DFT results

HSE06@PBE gives wurtzite beryllium sulfide a calculated band gap of 4.67 eV. Experiment gives BeS (F-43m) a band gap of 5.5 eV.
PBE+U gives ZnGeVO4 (space group Pnma) a net moment of 0.00 μB per atom.
MS2 gives Cu2MnPbS4 (space group I-42m) a volume of 21.1 Å³ per atom.
PET-OMat-S (machine-learned potential) predicts that Al8P7Sb (space group Cm) has a lowest optical phonon at the zone centre (negative if imaginary) of 51.61 cm⁻¹.
PBEsol predicts that SrWO3 (space group Pm-3m) (remark: without LO-TO splitting) has a top optical phonon of 676 cm⁻¹.
WC gives rock-salt KBr (space group Fm-3m) (remark: without LO-TO splitting) a top optical phonon of 108 cm⁻¹. When KBr (Fm-3m) is measured, the highest zone-centre phonon is 115 cm⁻¹ (film, far-infrared transmission).
PBEsol gives alpha-Zr (space group P63/mmc) (+3% biaxial strain in the (10-10) plane) a volume of 23.2 Å³ per atom. In the lab, unstrained Zr (P63/mmc) shows a volume of 23.28 Å³/atom (diffraction).
PET-MAD-S 1.6 (machine-learned potential) gives Ge3Si7 (space group Imm2) a volume of 20.9 Å³ per atom.
PBEsol gives GaAlB2N4 (space group Cm) (-3% uniaxial strain along [001]) a longest distance from B to its first shell of neighbours of 1.707 Å and a mean transverse strain of 0.721 %.
SevenNet-l3i5 (machine-learned potential) predicts that Zr2TiVC4 (space group Pmmm) has a shear modulus (Hill average) of 163.7 GPa and a Young's modulus (Hill average) of 397.1 GPa.
PET-OMat-S (machine-learned potential) gives HgCdSTe (space group R3m) a lowest optical phonon at the zone centre (negative if imaginary) of 16.08 cm⁻¹.
PBE+D3(BJ) gives TaMoS3Se (space group P-3m1) (-1.2% uniaxial strain along [11-20]) a mean transverse strain of 0.233 %.
PBE0@PBE predicts that Ge3SeTe2 (space group P-3m1) has a calculated smallest direct gap of 1.027 eV.
PBE gives YNi3Sn2 (space group P-62m) a volume of 17.6 Å³ per atom.
PET-MAD-S 1.6+D3(BJ) (machine-learned potential) gives WMo3S3Se5 (space group P3m1) (-3% biaxial strain in the (0001) plane) an energy relative to the unstrained cell of 26.81 meV/atom and a mean in-plane stress, positive in tension of -7.544 GPa.
LDA predicts that MnCoFe2 (space group C2/m) (+1.12% shear strain between [100] and [010]) has a density of states within about 0.2 eV of the Fermi level of 1.685 states/eV per atom, a mean Fermi velocity of 2.746 10⁵ m/s and a largest spin moment on one atom of 0.000 μB.